DFT results

According to r²SCAN+rVV10, Sr2CuWO6 (I4/m) has a density of 7.02 g/cm³ and an energy above competing phases of 11 meV/atom.
At the r²SCAN+rVV10 level, CoAlO₄H₂ (Pmn2₁, No. 31) shows a magnetic moment of 0.00 μB per atom.
According to r²SCAN+U, CrMnNaBr₆ (F-43m, No. 216) has a density of 3.66 g/cm³ and an energy above competing phases of 214 meV/atom.
At the DFT (r2SCAN) level, TcMn6Ir6 (P4/mmm) shows a formation energy of -0.41 eV per atom.
At the DFT-PBE level, Ta3IrB4 (Pmmm) shows a computed band gap of 0.00 eV.
At the DFT (r2SCAN) level, Ni₃ZnO₄ (Pm-3m, No. 221) shows a largest atomic moment of 1.58 μB, a magnetisation of 0.00 T and a lead of parallel spins over the best other order of -170 meV per magnetic atom.
At the DFT (r2SCAN) level, Ir₅La₂B₄ (Fmmm, No. 69) shows a magnetic moment of 0.00 μB per atom.
At the r²SCAN+U level, MoFeO₄ (P2/c, No. 13) shows a computed least direct gap of 1.15 eV.
According to DFT (r2SCAN), IrRbF₈ (C2, No. 5) has a formation energy of -1.73 eV per atom.
At the DFT (r2SCAN) level, TaMn₂LaO₆ (P4₂/n, No. 86) shows a largest atomic moment of 4.10 μB, a magnetisation of 0.00 T and a lead of parallel spins over the best other order of -34 meV per magnetic atom.
According to DFT (r2SCAN), IrCa₅Si₂ (Fmmm, No. 69) has a density of 3.55 g/cm³, an energy above competing phases of 92 meV/atom, a cohesive energy of 3.83 eV/atom and a states at Fermi level of 0.28 per eV per atom.
At the DFT (r2SCAN) level, Al₂FeO₄ (Fd-3m, No. 227) shows a volume of 9.6 Å³ per atom. In experiments on it, the volume is 9.69 Å³/atom (diffraction).